Calculated properties

| Crystal | Symmetry | Theory | Remark | Result | experiment |
|---|---|---|---|---|---|
| CsSmW2O8 | P-3m1 | HSE06 | 4f levels left out | calculated smallest direct gap 6.25 eV; calculated band gap with SOC 6.05 eV; calculated minimum direct band gap with spin-orbit coupling 6.11 eV | - |
| BKO₆Si₂ | P2₁2₁2₁, No. 19 | HSE06 | - | calculated smallest direct gap 7.38 eV; calculated band gap with SOC 7.34 eV | - |
| Rb3Bi2Cl9 | P321 | HSE06 | - | calculated smallest direct gap 3.94 eV; calculated band gap with SOC 2.78 eV; calculated minimum direct band gap with spin-orbit coupling 2.95 eV | - |
| La₂NaO₆Rh | P2₁/c, No. 14 | HSE06 | - | calculated smallest direct gap 1.40 eV | - |
| In₂Se₄Sr | Cccm, No. 66 | r2SCAN+rVV10 | - | calculated smallest direct gap 2.30 eV | - |
| La₃O₆Y | R-3, No. 148 | HSE06 | - | calculated smallest direct gap 5.38 eV; calculated band gap with SOC 5.37 eV | - |
| AgCl₃NaTl | P2₁/m, No. 11 | HSE06 | - | calculated smallest direct gap 3.43 eV; calculated band gap with SOC 3.38 eV; calculated minimum direct band gap with spin-orbit coupling 3.38 eV | - |
| BaVO2(SeO3)F | Pbca | HSE06 | - | calculated smallest direct gap 4.57 eV; calculated band gap with SOC 4.57 eV | - |
| AsCdNTh | R-3m, No. 166 | HSE06 | - | calculated smallest direct gap 1.25 eV; calculated band gap with SOC 0.96 eV; calculated minimum direct band gap with spin-orbit coupling 1.14 eV | - |
| manganese gallate | Fd-3m, No. 227 | GW (G0W0 from r2SCAN) | - | calculated smallest direct gap 3.48 eV; calculated band gap with SOC 3.47 eV; Z_VBM 0.75; renormalisation factor Z at the conduction-band minimum 0.84 | - |
| parawollastonite-type cadmium metasilicate | - | HSE06 | - | calculated smallest direct gap 4.49 eV; calculated band gap with SOC 4.44 eV | band gap 5.1 eV (powder, 10 K, synchrotron UV-VUV luminescence excitation edge) |
| β-thorium tetrachloride | - | HSE06 | - | calculated smallest direct gap 5.39 eV; calculated band gap with SOC 5.31 eV; calculated minimum direct band gap with spin-orbit coupling 5.40 eV | - |
| BaLaMgO₆Ru | I-4, No. 82 | HSE06 | - | calculated smallest direct gap 2.59 eV | - |
| Cl₄NpS₄ | C2/m, No. 12 | HSE06 | - | calculated smallest direct gap 0.96 eV | - |
| C18H10Cl2N4O4 | P-1 | HSE06 | - | calculated smallest direct gap 4.42 eV; calculated band gap with SOC 4.00 eV | - |
| K7N12Cl | R-3 | HSE06 | - | calculated smallest direct gap 1.08 eV | - |
| CrMgO₆Te | P-31c, No. 163 | HSE06 | - | calculated smallest direct gap 1.21 eV | - |
| BaBiO₁₄P₄Rb₃ | P2₁, No. 4 | HSE06 | - | calculated smallest direct gap 6.43 eV; calculated band gap with SOC 5.15 eV; calculated minimum direct band gap with spin-orbit coupling 5.18 eV | - |
| H₂O₁₄PdS₄ | P2₁/c, No. 14 | HSE06 | - | calculated smallest direct gap 4.28 eV | - |
| lead fluorobromide | P4/nmm, No. 129 | HSE06 | - | calculated smallest direct gap 3.52 eV; calculated band gap with SOC 3.19 eV; calculated minimum direct band gap with spin-orbit coupling 3.19 eV | - |
| ClGa₃Li₄O₁₂Si₃ | P-43n, No. 218 | HSE06 | - | calculated smallest direct gap 6.25 eV; calculated band gap with SOC 6.24 eV | - |
| MnSSeZn | R3m, No. 160 | HSE06 | - | calculated smallest direct gap 2.96 eV | - |
| TlPmMo2O8 | P4/nnc | HSE06 | 4f levels left out | calculated smallest direct gap 4.60 eV; calculated band gap with SOC 4.53 eV; calculated minimum direct band gap with spin-orbit coupling 4.55 eV | - |
| K₃O₉ThU₂ | P3m1, No. 156 | HSE06 | - | calculated smallest direct gap 2.84 eV | - |